Computed values

compound  theory  static dielectric constant  measured
gahnite (zinc aluminate)  BLYP  10  static permittivity 8.5 (microwave dielectric measurement)